O6 Pb2 Ti1 Zr1 [P4mm, no. 99], -3% uniaxial strain parallel to [001] | CHGNet 0.3.0+D3(BJ) (machine-learned potential) | average volume per atom 13.7 A^3/atom
O8 Si3 W1 [C2, no. 5] | LDA (remark: doubtful: it relaxed to a cell whose proportions differ from the given one's by over 8%) | average volume per atom 13.3 A^3/atom
KSrCO3F [P-6m2], -2% biaxial strain in the (0001) plane | PBE | average volume per atom 16.2 A^3/atom; vs experiment: unstrained KSrCO3F (P-6m2): volume = 16.07 Å³/atom (293 K, diffraction)
B2 RuV | CHGNet 0.3.0 (machine-learned potential) | average volume per atom 13.7 A^3/atom; vs experiment: volume = 13.50 Å³/atom (diffraction)
C1 Ge1 Si2 [I4̄2d, no. 122], ε_biax = +1% in the (001) plane | GFN1-xTB (tight binding) | average volume per atom 16.3 A^3/atom
polar orthorhombic ZrO₂, -3% uniaxial strain parallel to [010] | rigid-ion Morse (force field) | average volume per atom 11.3 A^3/atom; vs experiment: unstrained ZrO2 (Pca21): volume = 11.28 Å³/atom (diffraction)
Hg2 Mg1 S1 Te2 [Imm2, no. 44] | LDA | average volume per atom 29.4 A^3/atom
Ag2 O2 Zn1 [P2₁/c, no. 14] | PBE | average volume per atom 15.0 A^3/atom
Lu1 O3 Y1 [P3m1, no. 156], ε_biax = -1.5% in the (0001) plane | LAK | average volume per atom 13.3 A^3/atom
Ag1 S1 Sc1 Te1 [Pmm2, no. 25] | PET-OMAD-S (machine-learned potential) | average volume per atom 22.2 A^3/atom
wurtzite InP [P6₃mc, no. 186] | PBEsol | average volume per atom 25.3 A^3/atom; vs experiment: InP (F-43m): volume = 25.41 Å³/atom (diffraction)
Al4 Cu1 Rh1 [Cmmm, no. 65], external pressure of 5 GPa | SevenNet-0 (machine-learned potential) | average volume per atom 15.8 A^3/atom